Simulation summary

* IrCuAl2 (P4/mmm), (100) plane strained biaxially by -2%: GGA-PBE mean atomic volume 13.3 Å³/atom
* Li3SbNi2O6 (C2/c): MACE-MPA-0 (machine-learned potential) B_0 104 GPa
* Ti2VCN2 (C2/m), -1.5% biaxial strain in the (100) plane: GGA-PBEsol mean atomic volume 9.0 Å³/atom
* γ′-Ni3Al (Pm-3m): r²SCAN magnetic moment per atom 0.22 Bohr magnetons per atom; vs experiment: saturation moment per atom = 0.0563 μB (magnetization measurement)
* PtPdTe2Se2 (Pm): LAK DOS within ~0.2 eV of E_F 0.367 states/eV per atom
* MnFe5Co (Cm), (100) plane strained biaxially by +1%: MEAM (force field) strain energy per atom 2.661 meV per atom, average in-plane normal stress (+ tensile, − compressive) 3.570 GPa
* MgZnSSe (Pmm2): GGA-PBE lattice parameter a 4.022 Å, lattice parameter b 4.056 Å, cell length c 5.731 Å, D_calc 3.565 g cm⁻³, mean distance to the closest neighbouring atom 2.436 Å
* InAlO3 (R-3): mBJ electron effective mass 0.37 m₀
* In5BN6 (Cm): GFN1-xTB (tight binding) B_0 98 GPa
* In3Ga2Sb5 (Cm), uniaxial strain ε = +1.2% along [100]: PET-MAD-S 1.6+D3(BJ) (machine-learned potential) mean atomic volume 32.1 Å³/atom
* Cu2CoGa (Fm-3m): GGA-PBEsol lattice parameter a 5.707 Å, D_calc 9.138 g cm⁻³, mean distance to the closest neighbouring atom 2.471 Å
* Lu3ZrS4 (Pm-3m): r2SCAN+rVV10 computed VBM–CBM gap 0.00 eV
* Zr2Ag (I4/mmm), under 1.5 GPa: PET-OMAD-S (machine-learned potential) mean atomic volume 20.2 Å³/atom; vs experiment: Zr2Ag (I4/mmm) at ambient pressure: volume = 21.08 Å³/atom (diffraction)
* NbSn2S3Se3 (P3m1), under 0.5 GPa: rev-vdW-DF2 DOS within ~0.2 eV of E_F 0.268 states/eV per atom
* WSSe, sheet, +1% uniaxial strain along a shortest lattice vector: WC electron effective mass 0.30 m₀
* Ge4SSe3 (Pm): PBE0 computed VBM–CBM gap 2.09 eV; vs experiment: GeS0.25Se0.75 (alloy, Pnma): band gap = 1.27 eV (nanostructure, diffuse reflectance)
* HgCdSb (F-43m): GGA-PBEsol D_calc 9.068 g cm⁻³, mean distance to the closest neighbouring atom 2.957 Å, lattice parameter a 6.829 Å, mean Hg-site bond distance (CN = 8) 2.957 Å
* C15 Au2Pb: r²SCAN (remark: doubtful: differences from other cells or methods may come from unequal k-meshes, smearings or other settings) isotropic shear modulus μ (Hill approximation) 19.83 GPa, Young's modulus (Voigt–Reuss–Hill average) 55.63 GPa, elastic stiffness constant C11 117.5 GPa, elastic stiffness constant C12 84.42 GPa, elastic stiffness constant C44 22.37 GPa
* ScAlN2 (R-3m), R-3m order with 38% unlike pairs: LDA (remark: doubtful: it includes the strain energy of another functional's geometry) relative energy taking the R-3m atomic ordering with 25% unlike-species pairs as zero 0.262 meV per atom
* HfZr3C4 (C2/m), (010) plane strained biaxially by +3%: GGA-PBE maximum first-shell Zr–neighbour separation r_max 2.432 Å, out-of-plane strain normal to (010) -1.477 %
* KLiTe (P4/nmm), (001) plane strained biaxially by +2%: HSE03 computed smallest direct gap 2.974 eV
* A15 V3Ge: LDA DOS within ~0.2 eV of E_F 1.518 states/eV per atom
* MoSSe, sheet, uniaxially strained in-plane by +0.8%, normal to a shortest lattice vector: HSE06@PBE computed VBM–CBM gap 2.23 eV
* InGa2AlAs4 (R3m), uniaxial strain ε = -2% along [0001]: GFN1-xTB (tight binding) strain energy per atom 2.376 meV per atom, stress along the uniaxial loading direction (positive for tension) -1.617 GPa
* NiZn3Ge2O8 (Pmc21): r²SCAN magnetic moment per atom 0.14 Bohr magnetons per atom
* Na2Be3S4 (P-6m2), (0001) plane strained biaxially by -1.2%: GGA-PBEsol (remark: without LO-TO splitting) highest phonon wavenumber at q = 0 (without LO–TO splitting) 755 cm^-1
* GaAsP2, sheet, uniaxial ε = -0.75% along the shortest lattice translation: r²SCAN (remark: doubtful) VBM depth below vacuum 5.74 eV
* MnFePtPd (Pmmm): SevenNet-l3i5 (machine-learned potential) B_0 138 GPa
* PbSi4C5 (I-4): MS2 computed smallest direct gap 2.660 eV
* rhombohedral Sb (R-3m), (0001) plane strained biaxially by -0.5%: GGA-PBEsol out-of-plane strain normal to (0001) 0.537 %
* CoCuIn3 (P3m1): MACE-MPA-0 (machine-learned potential) lowest q = 0 optical phonon frequency ν_opt (minus sign if imaginary) 84.70 cm^-1
* BiMnMoO6 (C2): PBE+U mean atomic volume 13.8 Å³/atom